compound	space group	case	method	remark	result	experiment
LaSnO	P4/nmm, no. 129	-	r2SCAN+rVV10	without scattering by electrons; metallic, and in good metals electrons carry most of the heat; the lattice part leaves out scattering by electrons, so may be too high	Wiedemann–Franz estimate of the electron thermal conductivity in r2SCAN at room temperature 16.00 W/m-K; lattice contribution to the thermal conductivity along a at room temperature (Boltzmann transport, r2SCAN functional) 4.20 W/m-K; κ$_{lat}$,b (300 K, BTE, r2SCAN) 4.20 W/m-K; lattice contribution to the c-axis thermal conductivity at room temperature from Boltzmann transport theory at the r2SCAN level 1.00 W/m-K; isotope-pure κ$_{ph}$ at room temperature, averaged over directions (BTE, r2SCAN) 3.14 W/m-K; highest principal lattice thermal conductivity (LTC) at room temperature from an r2SCAN phonon BTE calculation 4.20 W/m-K	-
GdPdSi3	I4mm	(101) surface	r2SCAN+rVV10	-	surface formation energy 1.43 J/m^2	-
LaSbTe	Pnma, no. 62	(210)-oriented surface	r2SCAN+rVV10	-	surface formation energy 0.81 J/m^2	-
Pt3Cu4Zn	Immm	-	r2SCAN, from the Fermi surface	-	mean plasma frequency 5.02 eV	-
Mg$_{6}$Sn$_{2}$Ge	P-3m1, no. 164	-	DFT (r2SCAN)	-	E$_{form}$ -0.28 eV atom⁻¹	-
La$_{3}$Cu$_{2}$Ge$_{4}$	C2/m, no. 12	-	phonons alone in r2SCAN, at 300 K	-	r2SCAN electron mean free path at room temperature, including any spin-orbit correction 4.3 nm; r2SCAN electron-phonon resistivity at room temperature, SOC-corrected where applicable 68.69 micro-ohm cm	-
Mg$_{2}$Co$_{3}$Si	R-3m, no. 166	-	DFT (r2SCAN)	the magnetic order is undecided	largest local moment 1.58 Bohr magnetons; magnetization 0.00 T; magnitude of the spin polarization at the Fermi level 0.00 %; magnetic energy difference ΔE = E$_{other}$ − E$_{FM}$ (lowest-energy other order) -1 meV per magnetic atom	-
Th5GeAs4	Immm	-	the Boltzmann equation for a metal (on r2SCAN's electron-phonon coupling, with PBEsol's spin-orbit correction)	-	r2SCAN electron mean free path at room temperature, including any spin-orbit correction 7.4 nm; r2SCAN electron-phonon resistivity at room temperature, SOC-corrected where applicable 20.55 micro-ohm cm; line resistivity at 8 nm linewidth and 300 K (square cross-section, r2SCAN with any spin-orbit coupling correction) 28.2 micro-ohm cm; Drude relaxation time at room temperature (r2SCAN, with any spin-orbit correction) 11.0 fs; electrical resistivity anisotropy ratio (max/min) 1.18; electrical resistivity due to phonon scattering at room temperature along the least resistive direction 18.96 micro-ohm cm	-
Sr$_{3}$Au$_{4}$Si$_{4}$	Immm, no. 71	-	the Boltzmann equation for a metal (r2SCAN, scaled by Ziman's formula, with PBEsol's spin-orbit correction)	-	phonon-limited resistivity at 77 K from the Ziman formula (r2SCAN, including any spin-orbit correction) 8.47 micro-ohm cm	-
Pt$_{5}$TlP	P4/mmm, no. 123	-	r2SCAN, from the optical spectrum	-	Drude plasma frequency 3.54 eV	-
Mo$_{2}$GaC MAX phase	-	-	G₀W₀@r2SCAN	-	G0W0 quasiparticle lifetime of electrons 2 eV above the Fermi level 3.8 fs; G0W0 electron inelastic scattering length at 2 eV 1.6 nm; G0W0 electron inelastic scattering length at 5 eV 0.8 nm; hot-hole lifetime at 2 eV (G0W0) 6.2 fs; hot-hole inelastic mean free path λ$_{h}$ at 2 eV from one-shot GW 1.9 nm	-
ZnAl$_{2}$GeN$_{4}$	I-42m, no. 121	-	r2SCAN+rVV10	-	bulk modulus B 203 GPa	-
LaRh$_{3}$Zn$_{2}$	P6/mmm, no. 191	-	DFT (r2SCAN)	-	V/N 17.3 Å³/atom	-
Mg$_{6}$Pd	Cmcm, no. 63	(100)-oriented surface	DFT (r2SCAN)	-	surface formation energy 0.88 J/m^2	-
SrCaGa$_{4}$O$_{8}$	P2$_{1}$, no. 4	-	hybrid DFT (HSE06)	-	calculated electronic band gap 4.72 eV	-
AgGaGeS$_{4}$	P1, no. 1	-	AMSET without the carriers' screening of phonons (r2SCAN's bands fitted to HSE06's, with spin-orbit coupling)	-	ratio of POP to total scattering rate for holes in the pristine crystal at T = 600 K 91 %; thermoelectric power factor (PF) anisotropy ratio, best/worst axis, with hole doping optimized for the best axis (AMSET, T = 600 K) 14.5; maximum p-type power factor along the best axis at 600 K from AMSET 1.7 μW/(cm K²); p-type conductivity at p = 10¹⁹ cm⁻³ and 600 K (AMSET) 1 S/cm; hole mobility at p = 10¹⁹ cm⁻³ and 600 K (AMSET) 0.0 cm²/(V s)	-
Sc2Ti2N3	C2/m	-	DFT (r2SCAN)	-	E$_{form}$ -1.83 eV atom⁻¹	-
ScSI	Pmmn	-	strained cells' levels (r2SCAN, without spin-orbit coupling)	-	CBM deformation potential E$_{def}$ 1.3 eV	-
AgCuAl$_{2}$Se$_{4}$	I-42m, no. 121	-	DFT (r2SCAN)	-	crystallographic density D$_{x}$ 4.88 g/cm3; energy relative to the most stable decomposition products 34 meV/atom; energy of cohesion 3.72 eV atom⁻¹	-
corundum-type In$_{2}$S$_{3}$	-	temperature: 300	Boltzmann equation in the hybrid HSE06	-	average lattice thermal conductivity at room temperature from the Boltzmann transport equation (HSE06) 3.42 W/m-K; lattice thermal conductivity along the least conductive direction at room temperature (BTE, HSE06) 3.14 W/m-K; ratio of κ$_{L}$ along the most conductive direction to that along the least conductive at room temperature (Boltzmann transport, HSE06) 1.27; average phonon linewidth-to-frequency ratio at room temperature from the Boltzmann transport equation with HSE06 3.30 %; proportion of lattice thermal conductivity due to interband phonon tunnelling at room temperature (Boltzmann transport, HSE06) 7.17 %	-
Ti2GeH	P63/mmc	-	DFT (r2SCAN)	the magnetic order is undecided	net spin moment 0.23 Bohr magnetons per atom	-
CdZn$_{3}$O$_{4}$	P3m1, no. 156	(11-20)-oriented surface	DFT (r2SCAN)	-	surface formation energy 0.92 J/m^2	-
KPt$_{2}$Se$_{3}$	R-3m, no. 166	-	hybrid DFT (HSE06)	-	calculated E$_{g}$^dir 1.62 eV; calculated electronic band gap E$_{g}$ with SOC included 1.50 eV	-
HfAsTe	Immm	-	Boltzmann equation in the hybrid HSE06	-	proportion of lattice thermal conductivity due to interband phonon tunnelling at room temperature (Boltzmann transport, HSE06) 0.53 %; average phonon linewidth-to-frequency ratio at room temperature from the Boltzmann transport equation with HSE06 0.30 %	-
MnSn$_{2}$	I4/mcm, no. 140	-	DFT (r2SCAN)	-	V/N 21.1 Å³/atom	volume = 20.13 Å³/atom (diffraction)
zinc-blende GaN	F-43m, no. 216	(331)-oriented surface	r2SCAN+rVV10	may be polar	surface formation energy 2.88 J/m^2	-
Fe4Co5	I4/mmm	-	DFT (r2SCAN)	-	net spin moment 2.29 Bohr magnetons per atom	-
CuFeO$_{3}$	R-3, no. 148	-	Meep, on r2SCAN+U with the gap of HSE06	-	polarization extinction ratio (PER) of the wire grid at 193 nm 14.3 dB; wire-grid polarizer transmittance at 193 nm 25 %	-
Zr$_{5}$Al$_{2}$C$_{3}$	R-3m, no. 166	-	DFT (r2SCAN)	-	bulk modulus B 142 GPa	-
MgP$_{4}$	P2$_{1}$/c, no. 14	gap: HSE06, wavelength: 589, thickness: 500	an independent-particle absorption spectrum (r2SCAN, shifted to HSE06's gap)	-	calculated energy of the absorption threshold above the fundamental gap 0.68 eV; index of refraction at 589 nm 3.39; optical anisotropy Δn (589 nm) 0.373	-
YTeS	Cmcm, no. 63	-	r2SCAN+rVV10	-	net spin moment 0.00 Bohr magnetons per atom	-
YBiO$_{4}$	P2$_{1}$/c, no. 14	-	r2SCANh	-	optical permittivity ε$_{opt}$ 4.85; lowest optical phonon frequency at Γ 71 cm-1; highest phonon frequency at Γ with the non-analytical term correction 706 cm-1	-